r²SCAN+rVV10 run on Ta2CSeS [P321, #150] finished: exfoliation energy per unit area = 20.9 meV/Å^2
r²SCAN+U run on KNi2Al2SbSi2O12 [C2, #5] finished: crystal density = 3.86 g/cm3, energy above the lowest-energy combination of other phases = 7 meV atom⁻¹
r2SCAN meta-GGA run on SrScSb [I4/mmm, #139] finished: elastic shear modulus = 29 GPa, modulus of elasticity = 73 GPa
r2SCAN meta-GGA run on Cu3Au-type Ni3Pt finished: average volume per atom = 11.9 Å³ per atom
r²SCAN+rVV10 run on CsCuSiS3 [C2/m, #12] finished: elastic shear modulus = 6 GPa, modulus of elasticity = 17 GPa
HSE06 hybrid DFT run on CBTSe [P3_121, #152] finished: computed band gap = 1.18 eV [lab value: BaCu2SnSe4 (Ama2): band gap 1.72 eV (powder)]
r2SCAN meta-GGA run on MgCo10Zn4Si5 [P4/mmm, #123] finished: average volume per atom = 11.1 Å³ per atom
r2SCAN meta-GGA run on MnInCr4Se8 [F-43m, #216] finished: elastic shear modulus = 23 GPa, modulus of elasticity = 62 GPa
RPBE run on Fe5AlB4 [Pmmm, #47], (0 1 0) facet finished: Ead of O using RPBE = -1.27 eV
r2SCAN meta-GGA run on Sr2Al2Ge3 [C2/m, #12] finished: ΔEf = -0.53 eV/atom
r2SCAN meta-GGA run on Sc2CoRhGe2 [P2_1/m, #11], (1 0 0) facet finished: workfunction = 2.81 eV
r²SCAN+rVV10 run on CsInB2N2 [P-6m2, #187] finished: crystal density = 3.74 g/cm3, energy above the lowest-energy combination of other phases = 44 meV atom⁻¹, crystal binding energy relative to isolated atoms = 5.25 eV/atom, N(EF) = 0.19 per eV per atom